Simulation summary

antifluorite disodium selenide (#225) was studied in PET-OMAD-S (machine-learned potential), where its average volume per atom equals 26.0 Å³ per atom. In the lab, Na2Se (Fm-3m) shows a volume of 26.31 Å³/atom (diffraction). Within GFN1-xTB (tight binding), rhombohedral Ge3C (#160) (at 4 GPa) is found to have an average volume per atom of 17.9 Å³ per atom. Within DFT (PBE), tetragonal Ti5Si3 (pentatitanium trisilicide) (#140) is found to have an E_f of -0.72 eV per atom. Experimentally, Ti5Si3 (hexagonal, P63/mcm) has a formation enthalpy of -579.9 kJ/mol, or -0.7513 eV/atom. Within vdW-DF, AgO4I (I-42m) (-1% biaxial strain in the (001) plane) is found to have a lowest ω_opt(Γ) (< 0 if imaginary) of 61.82 cm^-1. Within DFT (PBEsol), orthorhombic lanthanum scandium oxide is found to have a longest center-to-vertex distance in the La coordination polyhedron of 2.875 Å. tetragonal ordered Hf0.5Ti0.5Te2 (#115) was studied in DFT (PBE), where its average volume per atom equals 28.9 Å³ per atom. Within DFT (PBE), hexagonal TbFe3NiC (#191) is found to have an E_f of -0.13 eV per atom. tetragonal ordered KTa0.5Nb0.5O3 (#99) (+0.75% uniaxial strain along [100]) was studied in DFT (PBE) (remark: doubtful), where its orientationally averaged effective hole mass (harmonic average) equals 1.553 mₑ. CdSnSTe (P3m1) was studied in PET-MAD-S 1.6 (machine-learned potential), where its lowest ω_opt(Γ) (< 0 if imaginary) equals 18.04 cm^-1. Y2GaScAs4 (P3m1) (at 3 GPa) was studied in DFT (PBEsol) (remark: doubtful: the gap is so narrow that the bands may be crossed or inverted), where its calculated direct gap Eg,dir equals 0.113 eV. Within MACE-MPA-0 (machine-learned potential), a sheet of InSbSeTe2 is found to have an E_f of -0.27 eV per atom. monoclinic W2MoGe2Si4 (#8) was studied in DFT (PBEsol), where its shortest center-to-vertex distance in the Ge coordination polyhedron equals 2.628 Å and its longest center-to-vertex distance in the Ge coordination polyhedron equals 2.714 Å. Within rev-vdW-DF2, rhombohedral CdGePSb (#160) (on the lattice of CdGePAs) (remark: doubtful) is found to have a DOS near EF (about ±0.2 eV) of 0.517 states/eV per atom. Within PET-MAD-S 1.6+D3(BJ) (machine-learned potential), trigonal HfSSe (#164) (P-3m1 order with 12% unlike pairs) is found to have an E_f of -1.72 eV per atom. rhombohedral Y2SnTiO6 (#155) was studied in DFT (PBEsol) (remark: doubtful), where its electron band mass equals 4.19 mₑ. rhombohedral CdScAlO4 (#160) was studied in DFT (PBEsol), where its calculated direct gap Eg,dir equals 1.751 eV. Within RPBE+D3, cubic AlB3As4 (#215) (-4.5% biaxial strain in the (001) plane, other dimensions held) is found to have an orientationally averaged effective hole mass (harmonic average) of 0.239 mₑ, a strain energy Es of 58.02 meV atom⁻¹ and a mean in-plane stress σ∥ (positive = tensile) of -14.00 GPa. Ba2ZrTiO6 (P4mm) was studied in DFT (r2SCAN) (remark: doubtful), where its calculated Eg equals 2.22 eV. Experiment gives Ba2ZrTiO6 (alloy, Pm-3m) a band gap of 3.3 eV (diffuse reflectance). Within DFT (PBE), tetragonal RuFe2Pd (#123) (remark: doubtful) is found to have an E_f of 0.08 eV per atom. trigonal HfSiC2 (#156) was studied in DFT (PBE) (remark: doubtful), where its electron band mass equals 0.62 mₑ. monoclinic Li2V3O4F4 (#6) was studied in PBE+U, where its E_f equals -2.83 eV per atom. InAl2P3 (P3m1) was studied in DFT (r2SCAN), where its average volume per atom equals 22.1 Å³ per atom. Within DFT-LDA, Hf3Zr3C4 (P3m1) is found to have a DOS near EF (about ±0.2 eV) of 0.253 states/eV per atom. tetragonal LaPd2Sb2 (#129) (+1% biaxial strain in the (100) plane) was studied in rSCAN, where its calculated Eg equals 0.00 eV. Experiment gives unstrained LaPd2Sb2 (P4/nmm) a band gap of 0 eV (a metal, no gap). monoclinic ordered W0.75Mo0.25Ge0.25Si1.75 (#8) was studied in LAK, where its DOS near EF (about ±0.4 eV) equals 0.095 states/eV per atom. Within rigid-ion Morse (force field), ilmenite-type zinc tin trioxide (+0.5% biaxial strain in the (0001) plane) is found to have an average volume per atom of 11.3 Å³ per atom. Within DFT (PBEsol), hexagonal Ce3TaO6Cl3 (#176) (+1.6% biaxial strain in the (0001) plane) is found to have an average volume per atom of 15.3 Å³ per atom. As measured, unstrained Ce3TaO6Cl3 (P63/m) has a volume of 15.49 Å³/atom (diffraction). Within MACE-MPA-0 (machine-learned potential), tetragonal AlCd2 (#139) is found to have a lowest ω_opt(Γ) (< 0 if imaginary) of 79.33 cm^-1. trigonal Fe3Co2Ni (#164) (+1.5% biaxial strain in the (0001) plane) was studied in DFT (PBEsol), where its DOS near EF (about ±0.2 eV) equals 1.235 states/eV per atom, its spin polarisation near the Fermi level equals -75.53 %, its largest atomic spin magnetic moment equals 2.714 μ_B and its mean in-plane stress σ∥ (positive = tensile) equals 6.070 GPa. YScTa2O8 (C2) (+1% biaxial strain in the (001) plane) was studied in DFT (PBE), where its longest center-to-vertex distance in the O coordination polyhedron equals 1.972 Å and its ε⊥ (normal to the (001) plane) equals -0.901 %. Within PET-MAD-S 1.6 (machine-learned potential), hexagonal WN (tungsten mononitride) (#186) is found to have a bulk modulus K of 261 GPa. Experimentally, WN (P-6m2) has a bulk modulus of 383 GPa. Si2GeO6 (C222) (+1.6% uniaxial strain along [100]) was studied in PBE+D3, where its strain energy Es equals 1.207 meV atom⁻¹ and its uniaxial stress (tension positive) equals 1.678 GPa.